Simulation summary

RbMg<sub>4</sub>Sb<sub>3</sub> [P4/mmm, no. 123] was studied in SevenNet-0 (machine-learned potential), where its stiffness matrix element C44 equals 6.12 GPa, its VRH Poisson's ratio equals 0.288, its polycrystalline longitudinal sound velocity equals 2.896 km/s, its aggregate shear-wave velocity V<sub>S</sub> equals 1.581 km/s and its Debye temperature from elastic constants equals 165.2 K.
Within PBEsol, RuCo<sub>2</sub>AlC [P4/mmm, no. 123] (remark: without LO-TO splitting) is found to have a top zone-centre optical mode of 673 cm^-1.
Within PBEsol, MnAgIn2Te4 [I-42m] (-1.5% biaxial strain in the (001) plane) is found to have an out-of-plane strain normal to (001) of 2.259 %.
Within HSE06, VTe<sub>2</sub> [Pnnm, no. 58] (using the MnTe<sub>2</sub> cell parameters) is found to have a total magnetic moment per atom of 0.0 μB per atom.
stannite Cu2HgGeS4 [I-42m] (+2% biaxial strain in the (100) plane, other dimensions held) was studied in PBEsol, where its elastic strain energy equals 7.421 meV per atom and its mean in-plane stress σ<sub>∥</sub> (positive = tensile) equals 3.050 GPa.
LiYTi<sub>2</sub>O<sub>6</sub> [R3, no. 146] (+1% [11-20] uniaxial strain, lateral dimensions fixed) was studied in HSE06+BSE, where its exciton binding energy (lowest direct state) equals 0.681 eV, its excitation energy of the lowest-lying bright excitonic state equals 4.252 eV and its index of refraction at 589 nm (excitons included) equals 2.407.
Within WC, Li<sub>3</sub>Zn [Fm-3m, no. 225] is found to have a calculated band gap of 0.0 eV.
In2Ge [Fm-3m] was studied in r2SCAN, where its avg. Fermi velocity v<sub>F</sub> equals 8.948 10⁵ m/s.
Within r2SCAN, WCrO<sub>6</sub> [P4/nmm, no. 129] (at 5 GPa) is found to have an average volume per atom of 13 A^3/atom.
Sc6O [P-31m] (-1.2% biaxial strain in the (0001) plane) was studied in r2SCAN+rVV10, where its average DOS within approximately ±0.2 eV of the Fermi level equals 1.433 states/eV per atom.
ZnS [P6<sub>3</sub>mc, no. 186] (at 5 GPa) was studied in Stillinger-Weber (force field), where its average volume per atom equals 19 A^3/atom. Experimentally, ZnS (16-layer polytype, P63mc) at ambient pressure has a volume of 19.78 Å³/atom (diffraction).
Within MS-B86bl, cubic KCdF<sub>3</sub> is found to have a m<sub>e</sub>* of 0.46 m₀.
Within LDA, V6PdPt [Pm-3] (on the lattice of Ta6PdPt) is found to have an average DOS within approximately ±0.2 eV of the Fermi level of 1.891 states/eV per atom.
Be2Mg3Se2Te3 [R3m] (+2% biaxial strain in the (0001) plane) was studied in HSE06, where its lattice constant a equals 4.244 Å, its c equals 51.84 Å, its density equals 3.892 g/cm^3, its mean nearest-neighbour (NN) spacing equals 2.515 Å, its shortest Te–neighbor distance in the first coordination shell equals 2.411 Å and its longest Te bond length in the first coordination shell equals 2.789 Å.
Mg<sub>2</sub>CdCu<sub>4</sub>O<sub>7</sub> [R3m, no. 160] was studied in PBEsol, where its average DOS within approximately ±0.4 eV of the Fermi level equals 0.704 states/eV per atom.
BeZnSe2 [Cm] was studied in HSE06+BSE, where its index of refraction at 589 nm (excitons included) equals 2.751.